First-principles data

Task: estimate the r2SCAN result for a neutral rhodium monovacancy in MoRh [No. 166] (biaxially strained by -1% in the (0001) plane ({111} in cubic notation), cell of 32 atoms, molybdenum-rich conditions).
Answer: formation energy E_f 2.89 eV

Q: What does PBEsol give for indium monoselenide (010) [No. 58] (11.1 Å thick layer)?
A: The electron work function is 4.24 eV.
Experimentally, InSe (R3m) has a work function of 4.5 eV ((001) face, XPS secondary-electron cutoff).

Task: estimate the optB88-vdW result for La3In4Ge [No. 140].
Answer: E_form -0.61 eV atom⁻¹

Task: estimate the PBEsol result for Hf2Ti2CN3 [No. 160].
Answer: E_form -1.71 eV atom⁻¹

Q: What does r²SCAN+rVV10 give for C substituting for N (site 1 of 2) in BN [P-6m2] (7.14% C)?
A: The total magnetization of the cell is 1 Bohr magnetons and the maximum atom-resolved spin moment is 0.312 Bohr magnetons.

Task: estimate the HSE06 result for the (110) surface of ZnSnSb2 [I-42d] (4.5 Å film).
Answer: VBM depth below vacuum 5.20 eV

Task: estimate the PBE result for the (111) surface of W [Im-3m] (10.9 Å film).
Answer: γ_surf 3.49 J/m²
As measured, W (Im-3m) has a mean surface energy of 2.9 J/m² (crystal-vapor).

Task: estimate the HSE03 result for wurtzite mercuric telluride (10-10) (8.0 Å thick layer).
Answer: computed bandgap energy 1.13 eV
In the lab, bulk HgTe (phase not stated) shows a band gap of 0.0 eV (zero-gap material).

Q: What does PET-OMat-S (machine-learned potential) give for zinc at the nickel position (site 3 of 3) in Ni5Te8 [No. 164] (substitution level 1/10)?
A: The substitutional energy is 0.55 eV.

Task: estimate the LDA result for HfWO4 (010) [No. 65] (3.5 Å thick layer).
Answer: electron work function 4.91 eV

Q: What does r²SCAN0 give for a neutral native tellurium interstitial in Ge2Sc2Te5 [No. 164] (36 atoms/cell) (remark: doubtful)?
A: The computed maximum gap around the Fermi energy is 0.971 eV, the total magnetization of the cell is 2 Bohr magnetons and the maximum atom-resolved spin moment is 0.677 Bohr magnetons.

Q: What does AM05 give for nitrogen at the oxygen position (site 2 of 3) in moganite (silicon dioxide) (x_N = 4.17%)?
A: The total magnetization of the cell is 1 Bohr magnetons and the maximum atom-resolved spin moment is 0.703 Bohr magnetons.